- wurtzite ZnSe in P63mc, no. 186, (11-20) biaxial strain, ε = -1%: r2SCAN lattice constant a 3.976 Å, lattice constant c 6.507 Å, density 5.332 g/cm³, mean distance to the nearest neighbour 2.440 Å, shortest distance from Se to its first shell of neighbours 2.440 Å, longest distance from Se to its first shell of neighbours 2.447 Å [expt.: unstrained ZnSe (wurtzite, P63mc): a = 3.98, c = 6.53 Å, density 5.26 g/cm³ (300 K)]
- tetragonal Ca-La-Zn compound CaLa2Zn3 in P4/mmm, no. 123: PET-MAD-S 1.6 (machine-learned potential) elastic constant C44 24.29 GPa, Poisson's ratio (Hill average) 0.297, longitudinal speed of sound in a polycrystal 3.422 km/s, transverse speed of sound in a polycrystal 1.838 km/s, elastic Debye temperature 206.9 K
- Ba2FeTaO6 in Fm-3m, on the lattice of Ba2AlTaO6: r2SCAN mean distance to the nearest neighbour 2.148 Å, mean distance from the Fe site to its 6 nearest neighbours 2.012 Å
- rhombohedral zirconium platinum lead silicide Zr2Pt2PbSi in R3m, no. 160: PBEsol theoretical band gap 0.93 eV
- SnPtS2Se2 in C2/m: evGW@r²SCAN theoretical band gap 1.41 eV
- tetragonal Lu-Pd-Ag compound Lu2PdAg in P4/mmm, no. 123, +1.5% strain along [110], no Poisson relaxation: LAK theoretical band gap 0.00 eV
- tetragonal cesium aluminum oxide CsAlO2 in I41/amd, no. 141: r2SCAN volume 16.8 Å³ per atom [expt.: CsAlO2 (Fd-3m): volume 16.60 Å³/atom (diffraction)]
- tetragonal Cs2SI4 in I4/mmm, no. 139: SCAN+rVV10 mean electron effective mass 0.52 electron masses